DFT results

When PbGeSi4N8 (I-4) is calculated with r²SCAN+SOC, the computed band gap E_g is 2.03 eV. We ran PBE on B27 iron monoboride (spins alternating (010) planes) and found that its volume per atom is 8.0 Å^3/atom. Experiment gives FeB (Pnma) a volume of 8.23 Å³/atom (300 K, diffraction). When CdZnSe2 (Cm) is calculated with PBEsol, the avg. NN distance at the Zn site (4 neighbors) is 2.479 Å. We ran PBEsol on trigonal Sb3Se2S (P-3m1) and found that its density ρ is 6.424 g/cm3, its nearest-neighbor distance averaged over all atoms is 2.883 Å, its lattice parameter a is 4.375 Å, its length of lattice vector c is 8.657 Å and its avg. NN distance at the Sb site (6 neighbors) is 2.911 Å. When Ga4AlN5 (R-3m) is calculated with PET-MAD-S 1.6 (machine-learned potential), the incompressibility is 251 GPa. When hexagonal MoRu (P-6m2) (at 7.5 GPa) is calculated with r2SCAN, the volume per atom is 14.2 Å^3/atom. We ran PBE on Mn6PtNi5 (P2/m) (-3.6% biaxial strain in the (010) plane) and found that its total magnetic moment per atom is 2.19 μ_B/atom. When trigonal CdHgSeTe (P3m1) is calculated with PBEsol, the volume per atom is 31.6 Å^3/atom.